Crystal, Symmetry, Case, Functional, Remark, Result, lab value
B2CSe, I-42d, -, LDA, -, mean atomic volume 9.5 Å³ per atom, -
In₂Ti₂O₇, "C2/m, #12", -, PBEsol, -, mean atomic volume 13.7 Å³ per atom, -
MgPt₆Cu, "Fm3̄m, #225", -, SG4, -, isotropic shear modulus μ (Hill approximation) 91.50 GPa; isotropic Young's modulus in the Voigt–Reuss–Hill (VRH) scheme 243.4 GPa; C11 322.2 GPa; C12 197.5 GPa; C44 118.3 GPa; Hill-averaged Poisson ratio 0.330, -
In3Ga2As5, R3m, -1.5% biaxial strain in the (0001) plane, r2SCAN, -, E_strain 4.941 meV/atom; average of the two in-plane principal stresses (tension taken as positive) -2.065 GPa, -
chalcopyrite silver aluminum sulfide, -, "ε_[001] = -2%, uniaxial", PBEsol, without LO-TO splitting, highest phonon wavenumber at q = 0 (without LO–TO splitting) 437 cm^-1, -
zirconium monoarsenide (ZrAs), "R3m, #160", -, HSE03+SOC, -, computed band gap 0.00 eV, "ZrAs (P63/mmc): band gap 0 eV (metallic, no gap)"
Nb2VMn3, P4/mmm, -, MACE-MPA-0 (machine-learned potential), -, heat of formation -0.18 eV/atom, -
SrCdCu₄O₆, "Pmm2, #25", "+3.6% biaxial strain in (001), no Poisson relaxation", PBEsol, -, lowest Γ-point phonon frequency excluding acoustic modes (imaginary reported as negative) 51.42 cm^-1, -